Computed values

MACE-MPA-0 (machine-learned potential) gives HfNbCSn in P63mc a heat of formation of -0.65 eV atom⁻¹.

r²SCAN gives In3GaAl4N2P6 in Cm a heat of formation of -0.38 eV atom⁻¹.

PBEsol predicts that Ag2TaPO6 in C2/m has a heat of formation of -1.84 eV atom⁻¹.

revTPSS predicts that Na3Ba3AsSb2 in P-62m (remark: doubtful: it includes the strain energy of another functional's geometry) has a heat of formation of -0.92 eV atom⁻¹.

optB88-vdW predicts that LiBa3SrBi3O12 in R-3m (remark: doubtful: it includes the strain energy of another functional's geometry) has a heat of formation of -1.98 eV atom⁻¹.

MS-PBEl gives Sc3AsTe3 in P21/m (remark: doubtful: it includes the strain energy of another functional's geometry) a heat of formation of -1.29 eV atom⁻¹.

PBEsol predicts that MnIr4 in I4/m (remark: not the ground state) has a heat of formation of -0.09 eV atom⁻¹.

HSE06 gives Sr4HfTiO8 in Cmmm a heat of formation of -3.26 eV atom⁻¹.

vdW-DF-cx predicts that InGaS2 in P63mc (remark: doubtful: it includes the strain energy of another functional's geometry) has a heat of formation of -0.67 eV atom⁻¹.

PBEsol gives Ca9TeSe2C9 in P-62m a heat of formation of -0.55 eV atom⁻¹.

MACE-MPA-0 (machine-learned potential) predicts that BeHgZn2S4 in R3m has a heat of formation of -0.63 eV atom⁻¹.

SCAN+rVV10 predicts that Sr2Mg2GaSn in Pmc21 (remark: doubtful: it includes the strain energy of another functional's geometry) has a heat of formation of -0.50 eV atom⁻¹.

rev-vdW-DF2 gives La2PtSe in P63/mmc (remark: doubtful: it includes the strain energy of another functional's geometry) a heat of formation of -1.48 eV atom⁻¹.

r²SCAN predicts that Cd4Sn4SeS5Te2 in I4mm has a heat of formation of -0.44 eV atom⁻¹.

MACE-MPA-0 (machine-learned potential) gives Ag2Ga2SeTe3 in C2 a heat of formation of -0.35 eV atom⁻¹.

PBEsol gives LiNbO3-type lithium tantalate a heat of formation of -2.79 eV atom⁻¹. As measured, LiTaO3 (R3c) has a formation enthalpy of -1416 kJ/mol (rhombohedral, powder, 298 K, oxide melt solution calorimetry with thermochemical cycle).

vdW-DF-cx gives LuNiAl2 in Cmcm (remark: doubtful: it includes the strain energy of another functional's geometry) a heat of formation of -0.65 eV atom⁻¹.

PBEsol gives RbLiBr2 in Immm a heat of formation of -1.76 eV atom⁻¹.

PBEsol gives Zr4H3F in I-42m a heat of formation of -0.86 eV atom⁻¹.

PBEsol predicts that Mg2ZnNiO4 in Cmmm (remark: not the ground state) has a heat of formation of -1.88 eV atom⁻¹.

PET-OMat-S (machine-learned potential) gives CsPbInCl6 in P312 a heat of formation of -1.56 eV atom⁻¹.

PET-MAD-S 1.6 (machine-learned potential) gives Pb6Sn2Te3S5 in Cm a heat of formation of -0.53 eV atom⁻¹.

TM predicts that Ca4Sn2N in I41/amd (remark: doubtful: it includes the strain energy of another functional's geometry) has a heat of formation of -0.80 eV atom⁻¹.

SevenNet-0 (machine-learned potential) gives Mg5Pt6Al in Immm a heat of formation of -0.89 eV atom⁻¹.